LiPaO3 in P63/mmc / r2SCAN meta-GGA / bulk modulus 194 GPa
RaLu2O4 in Fd-3m / HSE06 hybrid DFT / calculated least direct gap 4.34 eV / density 8.78 g/cm³
RuRh6B3 in P63mc / r2SCAN meta-GGA / formation energy -0.24 eV/atom
Li4Br3Cl in I-42m / r²SCANh / volume 23.8 Å³/atom
BaNi2Ga2 in Cmcm / r²SCAN+rVV10 / density 6.39 g/cm³ / energy above competing phases 71 meV/atom / cohesive energy 3.97 eV/atom / states at Fermi level 0.74 per eV per atom
NiPd3Zn in P4/nmm / r2SCAN meta-GGA (remark: the magnetic order is undecided) / largest atomic moment 0.91 μB / magnetisation 0.18 T / size of the spin polarisation at Fermi level 35 % / lead of parallel spins over the best other order 0.4 meV per magnetic atom
MnTc2O8 in C2/c / r2SCAN meta-GGA / largest altermagnetic splitting 0.08 eV / mean altermagnetic splitting 0.020 eV / lead of the best altermagnetic order over the best other 0.9 meV per magnetic atom
SrCa2Mn6P6 in R-3 / r²SCAN+rVV10 / density 3.81 g/cm³ / energy above competing phases 15 meV/atom / cohesive energy 4.21 eV/atom
Ca2Pd6Cu11 in R-3m / r2SCAN meta-GGA / net magnetic moment 0.00 μB/atom
AlP3O9 in I-42d / DD-r²SCANH / calculated band gap 11.16 eV
KCuF4 in C2/m / HSE06 hybrid DFT / calculated band gap 4.14 eV
LaF3 in P63/mmc, no spin / r2SCAN meta-GGA / density 5.92 g/cm³ / cohesive energy 6.13 eV/atom; vs experimental value: LaF3 (LaF3 type, P-3c1): density 5.93 g/cm³ (X-ray density from lattice constants, X-ray diffraction); LaF3 (P-3c1): cohesive energy 6.13 eV per atom (heats of formation)
λ-MnO2 / BEEF-vdW / largest atomic moment 2.47 μB / magnetisation 0.00 T / lead of parallel spins over the best other order -17 meV per magnetic atom; vs experimental value: MnO2 (rutile, P42/mnm): ordered moment 2.34 μB (for Mn, neutron scattering)
NpPd2Si2 in I4/mmm / DFT (PBE) / density 9.80 g/cm³ / energy above competing phases -110 meV/atom / cohesive energy 4.96 eV/atom / states at Fermi level 1.28 per eV per atom
Y2BrCl2 in C2/m / HSEsol / formation energy -1.98 eV/atom
RuRh8 in I4/mmm / r2SCAN meta-GGA / net magnetic moment 0.00 μB/atom
Gd2In in P63/mmc / DFT (PBE) / formation energy -0.39 eV/atom
MnCoZnGe in F-43m / r2SCAN meta-GGA / formation energy 0.07 eV/atom
FeSb2 in Pnnm / r²SCAN+rVV10 / density 8.04 g/cm³ / energy above competing phases 58 meV/atom / cohesive energy 3.45 eV/atom / states at Fermi level 0.38 per eV per atom; vs experimental value: density 8.16 g/cm³ (loellingite, 298 K)
ilmenite-type NaNbO3 in R-3 / G0W0 with the Bethe-Salpeter equation (from r²SCAN) / calculated optical gap by G0W0 and the Bethe-Salpeter equation 4.91 eV / energy of the lowest direct exciton by G0W0 and the Bethe-Salpeter equation 4.91 eV / calculated binding energy of the exciton that the optical gap counts 1.37 eV; vs experimental value: NaNbO3 (Pbcm): band gap 3.4 eV (approximate typical value)
Sc9Be4Si8Te3 in P-62m / r2SCAN meta-GGA / net magnetic moment 0.00 μB/atom
KNaMgTe2 in P-1 / DFT (PBE) / volume 35.7 Å³/atom
TiMnRuSb in F-43m / r2SCAN meta-GGA / density 9.33 g/cm³ / energy above competing phases 204 meV/atom / cohesive energy 4.52 eV/atom
Ba2Zn2GaGe in P-6m2 / r2SCAN meta-GGA / volume 28.2 Å³/atom